compound, symmetry, case, functional, remark, result, lab value
Ba2Zn, I4/mmm, -, PBEsol+D3(BJ), -, calculated band gap 0.00 eV, -
Fe2Co2PtNi, P6mm, 1 + 1 superlattice, DFT (r2SCAN), -, total magnetic moment per atom 1.78 μB/atom, -
InNb3, Pm-3n, -, DFT (r2SCAN), -, unit cell dimension a 5.307 Å; density 8.742 g/cm³; nearest-neighbor distance averaged over all atoms 2.732 Å; average distance from In to its 12 nearest neighbors 2.967 Å, a = 5.3 Å (powder)
BiLuO4, C2/c, -, DFT (r2SCAN), -, harmonic average of the effective mass of holes over crystal directions 2.967 mₑ, -
CoFeGeRu, F-43m, superlattice with 1/1 periodicity, HISS, -, total magnetic moment per atom 1.25 μB/atom, "CoFeGeRu (F-43m): saturation moment per atom 1.25 μB (5 K, isothermal magnetisation)"
In2IrSn2, Aea2, superlattice with 1/1 periodicity, PET-MAD-S 1.6 (machine-learned potential), -, formation enthalpy -0.19 eV per atom, -
AuCuNi4, P-3m1, superlattice with 1/1 periodicity, DFT-PBEsol, -, total magnetic moment per atom 0.34 μB/atom, -
Mn2Co4SiGe, P4/nmm, 2 + 2 superlattice, DFT (LDA), -, total magnetic moment per atom 1.25 μB/atom, -
BaMgO4, C2, -, MACE-MPA-0 (machine-learned potential), -, compression modulus 82 GPa, -
Cr4NbTa, F-43m, -, DFT (r2SCAN), -, unit cell dimension a 6.890 Å; density 9.784 g/cm³; nearest-neighbor distance averaged over all atoms 2.576 Å; average distance from Cr to its 6 nearest neighbors 2.436 Å, -
CuFe3Sb4Te4, Pm, -, DFT-PBEsol, not the ground state, volume 27.4 Å³/atom, -
CCoIrMgRu, Pmmm, superlattice with 1/1 periodicity, DFT-PBEsol, -, "density of states N(E) averaged over approximately EF ± 0.4 eV 0.817 states/eV per atom; Hill shear modulus 140.9 GPa; aggregate Young's modulus Y (VRH) 354.3 GPa; largest normal-mode wavenumber at the simulation cell's Brillouin-zone center 612.0 1/cm; Poisson's ratio (Voigt–Reuss–Hill average) 0.258; speed of sound (longitudinal, polycrystalline) 6.371 km/s", -
As2Ba2CuLi, C2/m, superlattice with 1/1 periodicity, DFT (r2SCAN), -, me* 0.26 mₑ, -
Hf2N2TiZr, Pm, superlattice with 1/1 periodicity, SevenNet-l3i5 (machine-learned potential), -, volume 15.1 Å³/atom, -
ZrNbMo2Ge2, Pmn21, -, HISS, -, calculated band gap 0.00 eV, -
TiTaMo4, F-43m, -, PET-OMAD-S (machine-learned potential), -, formation enthalpy 0.01 eV per atom, -
Nb3Pt2Ta3, R-3, superlattice with 2/2 periodicity, DFT (r2SCAN), -, density of states N(E) averaged over approximately EF ± 0.4 eV 0.987 states/eV per atom, -
ramsdellite-type titanium(IV) oxide, -, -, hybrid DFT (HSE06), -, calculated band gap 4.12 eV, TiO2 (phase not stated): band gap 3.03 eV (0 K)
CoTi, Pm-3m, -, DFT (r2SCAN), -, density of states N(E) averaged over approximately EF ± 0.4 eV 0.598 states/eV per atom; spin polarisation near the Fermi level 64.19 %; maximum local spin moment 1.394 μB, -
InSb2Se, -, "2D form, 180°-twisted bilayer, Sb-on-Se stacking", HSE03, -, density of states N(E) averaged over approximately EF ± 0.2 eV 0.392 states/eV per atom, -
TiCu5, Cmmm, -, MACE-MPA-0 (machine-learned potential), -, "Hill shear modulus 42.10 GPa; aggregate Young's modulus Y (VRH) 113.8 GPa; largest normal-mode wavenumber at the simulation cell's Brillouin-zone center 236.0 1/cm; Poisson's ratio (Voigt–Reuss–Hill average) 0.351; speed of sound (longitudinal, polycrystalline) 4.832 km/s; vt (polycrystal) 2.313 km/s", -
cubic LaAlO3, Pm-3m, -, RPA@r2SCAN, -, formation enthalpy -3.63 eV per atom, "LaAlO3 (perovskite, R-3c): formation enthalpy -1801.6 kJ/mol (298 K)"
F2OTa, P4/mmm, -, DFT (LDA), -, volume 15.3 Å³/atom, -
Nb3Ta3Te2, R-3, superlattice with 2/2 periodicity, PET-MAD-S 1.6 (machine-learned potential), -, volume 18.2 Å³/atom, -
AlCo4Fe2Ga, Pmmn, superlattice with 2/2 periodicity, HISS, -, calculated band gap 0.00 eV, -
La2Pt2CuAuZn4, P-4m2, 1 + 1 superlattice, DFT (r2SCAN), -, density 10.18 g/cm³; nearest-neighbor distance averaged over all atoms 2.685 Å; unit cell dimension a 4.168 Å; average distance from Au to its 4 nearest neighbors 2.542 Å; average distance from Cu to its 4 nearest neighbors 2.542 Å, -
MgHfZr, P2/m, 1 + 1 superlattice, DFT (r2SCAN), -, calculated band gap 0.00 eV, -
Cu3Au-type Cu3Pt, -, -, DFT-PBEsol, -, formation enthalpy -0.13 eV per atom, "formation enthalpy -43.2 kJ/mol, or -0.112 eV per atom"
NbCoGe, Pnma, -, optB86b-vdW, doubtful: it includes the strain energy of another functional's geometry, formation enthalpy -0.48 eV per atom, -
CuP2U, P4/nmm, -, DFT-PBEsol, -, density of states N(E) averaged over approximately EF ± 0.4 eV 1.362 states/eV per atom; spin polarisation near the Fermi level 65.43 %; maximum local spin moment 1.636 μB, -
C2GaGeMn2Zr2, P-6m2, superlattice with 1/1 periodicity, PET-OMat-S (machine-learned potential), -, formation enthalpy -0.38 eV per atom, -
CoNiPtSi3, R3m, -, BLYP, -, calculated band gap 0.00 eV, -